CaBe2Ge2-type PrNi₂As₂(111), spin-paired calculation / r2SCAN / E_vac − EF 4.10 eV
B2 LuIr [Pm-3m], (221) surface / r2SCAN / specific surface energy 2.01 J/m^2
NiSe2O7 [C2/c] / r2SCAN+U+rVV10 / magnetic moment 0.00 Bohr magnetons per atom
intermetallic Nd₂Ni₂In(107) [No. 141], spin-paired calculation / r2SCAN / E_vac − EF 3.47 eV
Hf₂Zr₂TiC₃N₂ [No. 12] / r2SCAN / cell volume per atom 11.9 Å^3/atom
LiSr₁₅(O₂)₁₆(101̄) [No. 5] / r2SCAN / specific surface energy 0.53 J/m^2
silver tantalum oxide (AgTaO₃) [No. 167], (011̄5) slab / r2SCAN+rVV10 / specific surface energy 1.29 J/m^2
ordered Mg₀.₂₅Zn₀.₇₅O [No. 31] / r2SCAN's bands and phonons, by Fröhlich's formula / Fröhlich polaron coupling constant for the carrier type with stronger coupling, using phonons from r2SCAN 3.0
thorium nickel nitride (Th₂NiN) [No. 63], (110) slab, spin-paired calculation / LDA / E_vac − EF 2.97 eV
intermetallic YHf₂(303̄1) [No. 191] / r2SCAN / E_vac − EF 3.17 eV
Zn3Ti2GeN6 [Cm], (130) surface / r2SCAN (remark: may be polar) / specific surface energy 1.69 J/m^2
Sc2TeSe2 [Fddd], interstitial Ag / r2SCAN+rVV10 / V(host + one Ag atom) − V(host) 5.9 Å^3 / ΔM_tot of the cell on adding one Ag atom 0.00 Bohr magnetons
sodium aluminum selenide (NaAlSe₂) [No. 33] / r2SCAN / cell volume per atom 26.5 Å^3/atom [measured: NaAlSe2 (C2/c): volume 24.88 Å³/atom (diffraction)]
Ga₄Sb₂O₉ [No. 55], carriers: electrons / HSE06 / minimum vertical separation between the two lowest conduction bands near the CBM (HSE06, up to 5 eV) 0.84 eV
Ca4IrSn12 [Im-3m] / r2SCAN / ΔEf -0.33 eV/atom
intermetallic Os₃Ir [No. 194] / r2SCAN / theoretical density 22.56 g/cc / energy above the convex hull of competing phases -3 meV atom⁻¹ / cohesive energy 7.81 eV/atom / density of states at the Fermi level 0.60 per eV per atom
Ti₂GeO₆ [No. 60] / r2SCAN / magnetic moment 0.00 Bohr magnetons per atom
cesium silver tantalum telluride (Cs₆Ag₂Ta₃Te₁₂) [No. 70], spin-paired calculation / r2SCAN+rVV10 / ΔEf -0.78 eV/atom
intermetallic Sc₂Ni₃Ga [No. 194] / PBEsol / magnetic moment 0.00 Bohr magnetons per atom
molybdenum indium boride (MoInB) [No. 65] / r2SCAN / ΔEf -0.26 eV/atom
Ag₄AuRu₃(SO₄)₈(101) [No. 2] / r2SCAN / specific surface energy 0.45 J/m^2
W₄SiB₄H [No. 44] / r2SCAN / calculated bandgap energy 0.00 eV
Ta17Se3S4 [P4/nmm] / r2SCAN+rVV10 / bulk modulus B0 98 GPa
Sm₃SbO₇ [No. 63] / r2SCAN / ΔEf -3.17 eV/atom